[HSE06@PBE] antifluorite Be₂C, -1.5% biaxial strain in the (001) plane: calculated VBM–CBM gap = 1.81 eV
[PBEsol+D3(BJ)] zinc-blende InP in F4̄3m, no. 216: calculated minimum direct band gap = 0.730 eV; vs lab value: band gap = 1.34 eV (zincblende, 300 K, direct)
[PET-OMAD-S (machine-learned potential)] HfZr2N3 in I4/mmm (remark: without LO-TO splitting): highest-frequency Γ mode without LO–TO splitting = 520 cm^-1
[MEAM (force field)] alpha-Zr, +1.2% uniaxial strain along [11-20]: volume per atom = 23.3 A^3/atom; vs lab value: unstrained Zr (P63/mmc): volume = 23.28 Å³/atom (diffraction)